Lu2NbO8Ta in Immm, No. 71 by MACE-MPA-0 (machine-learned potential) -> V/N 13 Å³/atom
AsMnRu in P-62m, No. 189, under 6 GPa by LDA -> net magnetic moment μ 1.2 μB per atom; vs experiment: AsMnRu (P-62m) at ambient pressure: net moment = 1.32 μB/atom (from the saturation magnetisation)